Q: What does SevenNet-l3i5 (machine-learned potential) give for SrMg2N2 (#99)?
A: The bulk modulus is 68 GPa.

Q: What does PET-OMat-S+D3(BJ) (machine-learned potential) give for HfO2 (P42/nmc)?
A: The bulk modulus is 186 GPa.
As measured, HfO2 (PbCl2 type, Pnma) has a bulk modulus of 340 GPa.

Task: estimate the PET-OMat-S (machine-learned potential) result for Co5Pd (#38).
Answer: bulk modulus 174 GPa

Task: estimate the PET-OMat-S (machine-learned potential) result for YGa2AlN4 (#111).
Answer: bulk modulus 147 GPa

Q: What does PET-OMat-S (machine-learned potential) give for Co5Ag6Au (#156)?
A: The bulk modulus is 118 GPa.

Q: What does MACE-MPA-0 (machine-learned potential) give for MgCu4O5 (#160)?
A: The bulk modulus is 128 GPa.

Q: What does MACE-MPA-0 (machine-learned potential) give for Sc2NbSbO8 (#8)?
A: The bulk modulus is 146 GPa.

Q: What does DFT (PBE) give for Cd2ZnS2Se (#156)?
A: The bulk modulus is 53 GPa.

Q: What does DFT (PBEsol) give for fluorite-type SnO2 (Fm-3m)?
A: The bulk modulus is 209 GPa.
When SnO2 (P42/mnm) is measured, the bulk modulus is 212.3 GPa (single crystal, 298 K, ultrasonic pulse superposition).

Q: What does RPBE give for Cs2LiLaI6 (#225)?
A: The bulk modulus is 11 GPa.

Task: estimate the EAM (force field) result for WNi (R-3m).
Answer: bulk modulus 136 GPa

Task: estimate the vdW-DF2 result for HfPtSe4 (P2/m).
Answer: bulk modulus 34 GPa

Q: What does MACE-MPA-0 (machine-learned potential) give for ScGa2Al3N6 (#156)?
A: The bulk modulus is 164 GPa.

Q: What does DFT (PBEsol) give for Na2YS2F (#65)?
A: The bulk modulus is 54 GPa.

Q: What does PET-MAD-S 1.6 (machine-learned potential) give for Hg3ZnSeTe3 (#160)?
A: The bulk modulus is 42 GPa.

Q: What does GFN1-xTB (tight binding) give for GaP (gallium(III) phosphide) (#166)?
A: The bulk modulus is 60 GPa.
Experiment gives GaP (F-43m) a bulk modulus of 89.3 GPa.

Q: What does SevenNet-l3i5+D3(BJ) (machine-learned potential) give for ZnSiO3 (zinc metasilicate) (#44)?
A: The bulk modulus is 189 GPa.
As measured, ZnSiO3 (ilmenite) has a bulk modulus of 216 GPa (K' assumed 4, static compression XRD).

Task: estimate the SevenNet-0 (machine-learned potential) result for MnFePtNi9 (P4mm).
Answer: bulk modulus 199 GPa

Task: estimate the revPBE result for Au (gold).
Answer: bulk modulus 125 GPa
As measured, it has a bulk modulus of 166 GPa (298 K).

Task: estimate the SevenNet-0 (machine-learned potential) result for Ba4ZrSnO8 (#12).
Answer: bulk modulus 98 GPa

Task: estimate the Stillinger-Weber (force field) result for Hg2Zn3S3Se2 (R3m).
Answer: bulk modulus 75 GPa

Q: What does MACE-MPA-0 (machine-learned potential) give for Hf4TaC5 (#139)?
A: The bulk modulus is 306 GPa.

Q: What does SevenNet-0 (machine-learned potential) give for ZrSiC2 (P63mc)?
A: The bulk modulus is 193 GPa.

Task: estimate the DFT (PBE) result for Ir (iridium).
Answer: bulk modulus 352 GPa
Measurements on Ir (Fm-3m) find a bulk modulus of 341 GPa (fcc, 300 K, neon pressure medium, to 70 GPa, XRD compression).